{"compound": "zirconium titanium oxide Zr3TiO8", "space_group": "P-43m", "method": "GGA-PBE", "V/N [Å³/atom]": 11.1}
{"compound": "CoAgAl2", "space_group": "P4/mmm", "system": "(110) surface, 4.0 Å film", "method": "vdW-DF-C09", "remark": "doubtful", "workfunction [eV]": 4.45}
{"compound": "1T-NbS2", "system": "under +1% of biaxial strain in the (0001) plane", "method": "GGA-PBEsol", "density of electronic states g(E) within roughly 0.4 eV on either side of the Fermi level [states/eV per atom]": 0.508}
{"compound": "Ta-Nb-Tc compound TaNbTc2", "space_group": "Fm-3m", "system": "(110) slab, 4.5 Å film", "method": "LDA (VWN)", "remark": "doubtful", "density of electronic states g(E) within roughly 0.2 eV on either side of the Fermi level [states/eV per atom]": 0.955}
{"compound": "TiMo3S4Te4", "space_group": "P3m1", "system": "neutral vacancy on the Te sublattice (site 1 of 4), 36-atom cell", "method": "vdW-DF-cx", "density of electronic states g(E) within roughly 0.4 eV on either side of the Fermi level [states/eV per atom]": 0.308}
{"compound": "Ba3SrS4", "space_group": "Pm-3m", "method": "PET-MAD-S 1.6 (machine-learned potential)", "highest zone-center phonon frequency of the computed cell [cm⁻¹]": 194.6, "enthalpy of mixing ΔH_mix from the Fm-3m end members SrS and BaS [meV atom⁻¹]": 25.41}
{"compound": "L12 Pd3Au", "method": "GGA-PBE", "V/N [Å³/atom]": 16.0}
{"compound": "iridium cobalt palladium arsenide IrCoPd2As2", "space_group": "Pmn21", "method": "GGA-PBEsol", "density of electronic states g(E) within roughly 0.4 eV on either side of the Fermi level [states/eV per atom]": 0.433}
{"compound": "Si", "space_group": "Cmcm", "method": "HSEsol", "calculated VBM–CBM gap [eV]": 0.87, "expt.": "Si (diamond, Fd-3m): band gap = 1.14 eV"}
{"compound": "wollastonite (CaSiO3)", "space_group": "P-1", "system": "In substituting for Si (site 2 of 3), 1 in 6", "method": "r²SCAN+rVV10", "total spin magnetic moment of the cell [Bohr magnetons]": 1, "highest spin moment of any atom [Bohr magnetons]": 0.151}
{"compound": "BiSbSeTe2", "space_group": "C2/m", "method": "MACE-MPA-0+D3(BJ) (machine-learned potential)", "polycrystalline shear modulus in the Voigt-Reuss-Hill approximation [GPa]": 17.85, "polycrystalline Young's modulus (Hill) [GPa]": 45.51}
{"compound": "NbP", "space_group": "I41md", "system": "neutral P vacancy, 36-atom cell", "method": "optB88-vdW", "calculated energy of the lowest unoccupied state relative to the highest occupied state [eV]": 0.000}
{"compound": "Sn2SiGeSe6S2", "system": "free-standing 2D crystal", "method": "PBEsol+D3(BJ)", "E_vac − E_CBM [eV]": 5.47}
{"compound": "potassium nickel selenide KNi2Se2", "space_group": "I4/mmm", "system": "(100) slab, 7.7 Å film", "method": "LDA", "remark": "doubtful: it includes the strain energy of another functional's geometry", "surface energy γ [J/m^2]": 0.53}
{"compound": "Na2Li4CdCl8", "space_group": "I4/mmm", "system": "neutral Cl-on-Li antisite, 30-atom cell, from the pure elements", "method": "GGA-PBE", "remark": "doubtful: the cell, or its vacuum, may be too small for this result", "E_form [eV]": 3.88}
{"compound": "Ga4TeSe2S", "space_group": "P3m1", "system": "neutral vacancy on the Te sublattice, 32-atom cell, from the pure elements", "method": "MACE-MPA-0 (machine-learned potential)", "remark": "doubtful: it includes the strain energy of another functional's geometry", "E_form [eV]": 1.36}
{"compound": "MoSSe", "space_group": "P-3m1", "method": "HSE06@PBE", "calculated VBM–CBM gap [eV]": 1.04, "expt.": "MoSSe (P3m1): band gap = 1.96 eV (film, 1 layer, 13 K, scanning tunnelling spectroscopy)"}
{"compound": "Ga3P2Sb", "space_group": "P3m1", "system": "S substitutional on P (site 4 of 4), 1 in 12", "method": "GGA-PBE", "substitution energy [eV]": 0.22}
{"compound": "Al2AsSb", "space_group": "R3m", "system": "(11-20) slab, 6.3 Å film", "method": "GGA-PBE", "E_vac − E_CBM [eV]": 4.94}
{"compound": "W-Mo compound W2Mo5", "system": "(001) slab, about 10 Å thick ({411} on the underlying cubic axes), with Ta for the outermost Mo", "method": "GGA-PBE", "workfunction [eV]": 3.56}
{"compound": "Zr2TiGeO8", "space_group": "Pmmm", "method": "HSE03", "calculated VBM–CBM gap [eV]": 2.77}
{"compound": "MoReS2Te2", "space_group": "Imm2", "system": "neutral Te vacancy (next to 2 Mo and 1 Re), 24-atom cell", "method": "r²SCAN", "mean radial shift ⟨Δr⟩ of the defect's first neighbours (negative if inward) [Å]": 0.073, "largest host-atom relaxation distance [Å]": 0.118}
{"compound": "ruthenium aluminum silicide Ru3AlSi2", "space_group": "P-3m1", "method": "GGA-PBEsol", "theoretical density [g/cc]": 8.572, "average nearest-neighbor distance [Å]": 2.506, "cell length a [Å]": 4.129, "c [Å]": 5.069, "average distance from Al to its 8 nearest neighbors [Å]": 2.546, "average distance from Si to its 8 nearest neighbors [Å]": 2.524}
{"compound": "Fe-Ni compound Fe2Ni3", "space_group": "C2/m", "system": "(100) slab, 3.5 Å film", "method": "r²SCAN", "density of electronic states g(E) within roughly 0.2 eV on either side of the Fermi level [states/eV per atom]": 0.708, "spin polarization near EF [%]": -58.35, "highest spin moment of any atom [Bohr magnetons]": 3.053}
{"compound": "Ti-W compound TiW2", "space_group": "Cmmm", "system": "(010) slab, 6.7 Å film", "method": "GGA-PBE", "surface energy γ [J/m^2]": 2.69}
{"compound": "tantalum molybdenum sulfide Ta4MoS10", "space_group": "Cm", "method": "r²SCAN", "density of electronic states g(E) within roughly 0.4 eV on either side of the Fermi level [states/eV per atom]": 0.436}
{"compound": "indium gallium aluminum arsenide InGaAlAs3", "space_group": "Pm", "system": "neutral vacancy on the As sublattice (site 2 of 6), 24-atom cell", "method": "GGA-PBEsol", "remark": "doubtful", "total spin magnetic moment of the cell [Bohr magnetons]": 0.176, "highest spin moment of any atom [Bohr magnetons]": 0.012}
{"compound": "In2GeSiO7", "space_group": "Cm", "system": "neutral In interstitial, 33-atom cell, from the pure elements", "method": "LDA", "remark": "doubtful: it includes the strain energy of another functional's geometry", "E_form [eV]": 2.94}
{"compound": "GeSiCSn", "space_group": "R3m", "system": "As substitutional on Sn, 1 in 7", "method": "GGA-PBEsol", "substitution energy [eV]": 1.62}
{"compound": "yttrium titanium cadmium silicide Y3TiCd5Si6", "space_group": "P31m", "method": "PET-OMat-S (machine-learned potential)", "bulk elastic modulus [GPa]": 69}
{"compound": "chromium fluoride CrF3", "space_group": "R-3c", "method": "GGA-PBE", "highest spin moment of any atom [Bohr magnetons]": 2.991, "expt.": "ordered moment = 3 μB (for Cr, 4.2 K)"}
{"compound": "Ge3C", "space_group": "P2/m", "method": "GGA-PBE", "density of electronic states g(E) within roughly 0.4 eV on either side of the Fermi level [states/eV per atom]": 0.186}